1. gamma-GaSe (space group R3m), at 1.5 GPa: r2SCAN+D3(BJ) atomic volume 23.4 Å³/atom; vs experimental value: GaSe (P63/mmc) at ambient pressure: volume 24.24 Å³/atom (diffraction)
2. SrTiV2O8 (space group P-3m1), +2.4% biaxial strain in the (11-20) plane: DFT (r2SCAN) atomic volume 15.1 Å³/atom